Simulation summary

NaMgBO$_3$ [No. 15] / HSE / heat of formation: -2.49 eV per atom
LaAsO$_4$ (lanthanum arsenate) [No. 141], temperature: 300 / r²SCAN / lattice thermal conductivity κ$_L$ in the c direction at 300 K from the phonon BTE with the r2SCAN functional: 11.66 W m-1 K-1
Cu$_2$ZnSiTeSe$_3$ [No. 1], temperature: 300, grain: 20 / r²SCAN / lattice thermal conductivity κ$_L$ in the c direction at 300 K from the phonon BTE with the r2SCAN functional: 4.69 W m-1 K-1
γ-iron disilicide / r²SCAN / atomic volume: 12.9 A^3/atom [observed: FeSi2 (P4/mmm): volume = 12.88 Å³/atom (diffraction)]
Na$_7$Tl [No. 225] / linear response in r2SCAN / electron-phonon coupling constant λ: 0.36
HfSnO4 [Pmma] / HSE / heat of formation: -2.64 eV per atom
FeSi-type OsSi [P213] / HSE / HSE06 lattice thermal conductivity in the a direction at 300 K from the phonon BTE: 21.24 W m-1 K-1 / lattice thermal conductivity κ$_b$ at 300 K from HSE06 BTE calculations: 21.24 W m-1 K-1 / HSE06 lattice thermal conductivity κ$_{lat}$ in the c direction at 300 K from the phonon Boltzmann equation: 21.24 W m-1 K-1 / MFP below which phonons contribute 50% of κ$_{lat}$ at 300 K (HSE06, BTE): 69.8 nm / κ$_L$,avg (300 K, isotopically pure, BTE, HSE06): 21.65 W m-1 K-1 / four-phonon contribution to the total scattering rate of heat-carrying phonons at 300 K (HSE06): 3.68 %
Fe$_3$Co$_4$Si [No. 139] / r²SCAN / mass density: 7.97 g/cm^3 / energy relative to competing phases: 13 meV/atom / cohesive energy per atom: 5.00 eV per atom / total density of states (TDOS) at E$_F$: 0.23 per eV per atom
sulvanite copper niobium selenide / r2SCAN+rVV10 / heat of formation: -0.58 eV per atom
B1 strontium oxide / r2SCAN0 / calculated E$_g$^dir: 5.94 eV / mass density: 5.08 g/cm^3 / energy relative to competing phases: -839 meV/atom [observed: smallest direct gap = 5.79 eV (NaCl type, single crystal, 2 K, direct gap at X point), density = 4.99 g/cm³ (rock salt, 300 K, X-ray density)]
Pd$_2$SbTe [No. 187] / r²SCAN / atomic volume: 21.3 A^3/atom
stannite Cu2CdSiTe4 [I-42m] / Boltzmann equation in r2SCAN+rVV10 / relative coherence contribution to the lattice thermal conductivity at 300 K (BTE, r2SCAN): 1.95 % / κ$_{lat}$ anisotropy (most conductive over least conductive direction) at T = 300 K in r2SCAN with a dispersion correction: 1.27 / vdW-corrected r2SCAN phonon thermal conductivity κ$_{ph}$ in the direction of poorest heat conduction at 300 K: 4.28 W m-1 K-1 / mean fractional phonon linewidth ⟨Γ/ω⟩ at T = 300 K from vdW-corrected r²SCAN: 1.6 % / orientation-averaged phonon thermal conductivity at 300 K from r²SCAN Boltzmann transport calculations: 5.04 W m-1 K-1